Calculated properties

Formula; Space group; Case; measured; Method; Result
trigonal Be3Mg3SeTe5; P3m1; -; -; HSEsol; "computed minimum direct energy gap 2.746 eV; orientationally averaged effective hole mass (harmonic average) 0.513 m_e"
C22H12O4; P-1; -; -; HSE06+D3(BJ); computed minimum direct energy gap 2.862 eV
CdMg3S4; Pmm2; -; -; HSE03; "computed minimum direct energy gap 3.439 eV; median of the optical transition energies 7.627 eV"
rhombohedral Y6WS12; R-3; -; -; DFT-r2SCAN; computed minimum direct energy gap 0.971 eV
monoclinic KSbI4; C2/m; under biaxial strain of +1.5% in the (100) plane, other dimensions fixed; -; GW (G0W0 from HSE06); computed minimum direct energy gap 2.957 eV
monoclinic Pb2GeSe4; P2_1/m; -; Pb2GeSe4 (I-43d): band gap 1.42 eV (optical); WC; computed minimum direct energy gap 0.770 eV
orthorhombic CrRuP; Pnma; ε_biax = +2.4% in the (001) plane; -; DFT-HSE06; "computed minimum direct energy gap 0.366 eV; maximum site-projected spin moment 3.391 μB"
SiSSe; P2; on the lattice of GeSSe; -; HSE06+D3(BJ); computed minimum direct energy gap 1.625 eV
tetragonal magnesium indium selenide (MgIn2Se4); I-4; -; -; HSE03; computed minimum direct energy gap 2.163 eV
Pb3SnHgSe5; R3m; -; -; DFT-r2SCAN; computed minimum direct energy gap 0.558 eV
Cu2HgSnTe4; I-42m; +2.4% uniaxial strain along [001], other dimensions held; -; DFT-HSE06; computed minimum direct energy gap 0.287 eV
monoclinic C5FeO5; C2/c; at a pressure of 1 GPa; -; DD-PBE0; computed minimum direct energy gap 6.629 eV